formula, space group, system, method, remark, result, expt.
rhombohedral KTlPb2Br6, R3, "bismuth atom occupying a lead lattice site (site 1 of 2), 1 in 6", DFT-HSE06, -, calculated largest Eg near the Fermi energy 2.242 eV; calculated energy gap between occupied and unoccupied states 0.000 eV; total spin moment per cell 1 μB; maximum local spin moment 0.351 μB, -
orthorhombic ordered Ge1.5Si1.5C, Pmm2, -, WC, -, N(E) within ~0.4 eV of EF 0.074 states/eV per atom, -
trigonal carborundum (SiC), P3m1, "lithium atom occupying a silicon lattice site (site 5 of 5), 1 in 35", HLE17, -, total spin moment per cell 3 μB; maximum local spin moment 0.427 μB, -
monoclinic tribarium tungstate (Ba3WO6), P2_1/c, -, DFT-PBEsol, -, formation enthalpy -2.76 eV/atom, -
trigonal Al3B3As4Sb2, P3m1, "phosphorus atom occupying an arsenic lattice site (site 2 of 4), 1 in 12", TPSS, doubtful: it includes the strain energy of another functional's geometry, energy of substitution 0.01 eV, -
tetragonal FeRhNi2(100) surface, I4/mmm, 7.1 Å film, PET-OMat-S (machine-learned potential), -, surface formation energy 2.30 J/m2, -
tetragonal Mg3ZrIr4, P4/mmm, "platinum atom occupying an iridium lattice site, 1 in 16", DFT-HSE06, -, N(E) within ~0.4 eV of EF 0.260 states/eV per atom, -
tetragonal LaIrCoSi2, I-4m2, "neutral vacancy on the cobalt sublattice, 25-atom cell, from the pure elements", r2SCAN-L, doubtful: it includes the strain energy of another functional's geometry, defect formation enthalpy ΔHf 1.51 eV, -
tetragonal MgHfZrAg(110) surface, P4mm, 8.9 Å film, DFT-PBEsol, -, surface formation energy 1.61 J/m2, -
Nb2Te3, C2/m, "(100) surface, 18.6 Å film", optB88-vdW, doubtful: it includes the strain energy of another functional's geometry, surface formation energy 0.14 J/m2, -
majindeite (Mg2Mo3O8), -, "copper atom occupying a magnesium lattice site (6-fold site), 1 in 4", DFT-r2SCAN, doubtful: a label or description may not fit the structure that was computed, a-axis lattice constant 5.752 Å; lattice constant c 10.41 Å; average bond length at the dopant site (6 nearest neighbors) 2.183 Å; relative change in volume per atom 0.692 %, -
W2TiSiC4, P3m1, "(11-20) surface, 8.0 Å film", optPBE-vdW, doubtful: it includes the strain energy of another functional's geometry, surface formation energy 1.98 J/m2, -
monoclinic Hf3TiS5Se3, Cm, "isolated sheet, 2 layers", r2SCAN+D3(BJ), doubtful, ionization potential 6.18 eV, -
Mg2Al3GaTe8, C2, -, DFT-r2SCAN, -, calculated bandgap 1.99 eV, -
rhombohedral Sc4IrCoNi2, R-3m, -, MACE-MPA-0 (machine-learned potential), -, frequency of the lowest Γ-point optical mode (negative values denote imaginary frequencies) 96.36 cm⁻¹, -
tetragonal Ta3Nb4Rh, P4/mmm, -, DFT-PBEsol, without LO-TO splitting, maximum zone-center phonon frequency (no LO-TO splitting) 213 cm⁻¹, -
ZrGe4SiN8, R3m, "neutral N vacancy (next to 3 Ge and 1 Si), 28-atom cell, from the pure elements", BEEF-vdW, -, defect formation enthalpy ΔHf 2.47 eV, -
BaAl2Sn2, P4/nmm, "neutral Ba vacancy, 30-atom cell", DFT-r2SCAN, -, mean outward displacement of first-shell atoms from the defect site -0.041 Å; maximum host-atom displacement Δr_max 0.109 Å, -
cubic KNaTa2O6, Fm-3m, "lithium atom occupying a sodium lattice site, 1 in 4", DFT-PBEsol, -, energy of substitution 0.04 eV, -
scheelite-type scandium orthovanadate, -, "rhenium atom occupying a vanadium lattice site, 1 in 8", BLYP+U, -, calculated largest Eg near the Fermi energy 1.749 eV; calculated energy gap between occupied and unoccupied states 0.067 eV, "undoped ScVO4 (I41/amd): optical gap 3.49 eV (77 K, lowest band of the luminescence excitation spectrum)"
tetragonal La2AsSe, P4/mmm, -, DFT-PBEsol, -, N(E) within ~0.2 eV of EF 0.389 states/eV per atom; mean carrier speed at the Fermi energy 6.459 10⁵ m/s; Voigt–Reuss–Hill shear modulus 41.73 GPa; Young's modulus (Voigt–Reuss–Hill average) 105.7 GPa; C11 127.9 GPa; C12 76.27 GPa, -
triclinic Ga4Al4NP7, P1, "cadmium atom occupying a gallium lattice site (site 1 of 4), 1 in 8", r2SCAN+D4, -, energy of substitution 1.77 eV, -
Y2Sc4O9, Cm, "neutral O interstitial, 30-atom cell, from the pure elements", r2SCAN+D3(BJ)-ATM, doubtful: it includes the strain energy of another functional's geometry, defect formation enthalpy ΔHf 1.07 eV, -
monoclinic Ta8Nb3(110) surface, C2/m, 8.9 Å film, HISS, -, E_vac − EF 4.16 eV, -
tetragonal Cd6SSe2Te3, P-4m2, "neutral antisite cadmium on the tellurium sublattice (site 1 of 2), 24-atom cell", DFT-HSE06, "doubtful: the moment doesn't fit the electron count, so bands are partly filled on this k-mesh", calculated largest Eg near the Fermi energy 0.455 eV; calculated energy gap between occupied and unoccupied states 0.000 eV; total spin moment per cell 1 μB; maximum local spin moment 0.112 μB, -
rhombohedral MgSn4Te5, R-3m, -, DFT-PBEsol, -, Voigt–Reuss–Hill shear modulus 26.17 GPa; Young's modulus (Voigt–Reuss–Hill average) 66.31 GPa; C11 80.89 GPa; C12 25.43 GPa; C13 36.41 GPa; C33 68.22 GPa, -
orthorhombic thallous bromide (TlBr), Cmcm, "isolated sheet, 1 layer", DFT (LDA), -, energy of cleavage 0.39 J/m2, -
Ag2HgSnS2Te2, C2, "Tl substituting for Hg, 1 in 4", AM05, doubtful: it includes the strain energy of another functional's geometry, energy of substitution 0.22 eV, -
tetragonal InGa2Al3P6, P-4m2, "neutral gallium interstitial, 24-atom cell, from the pure elements", DFT-HSE06, doubtful: it includes the strain energy of another functional's geometry, defect formation enthalpy ΔHf 3.55 eV, -
TaRhZn2, Cmm2, -, DFT-HSE06, -, N(E) within ~0.4 eV of EF 0.249 states/eV per atom, -
orthorhombic In5GaP2Sb4, Pmm2, "neutral vacancy on the indium sublattice (site 5 of 5), 24-atom cell, from the pure elements", DFT-r2SCAN, -, defect formation enthalpy ΔHf 3.14 eV, -
rhombohedral Ta2V3Ni, R-3m, "neutral vacancy on the tantalum sublattice, 24-atom cell", DFT-r2SCAN, -, mean outward displacement of first-shell atoms from the defect site 0.002 Å; maximum host-atom displacement Δr_max 0.067 Å, -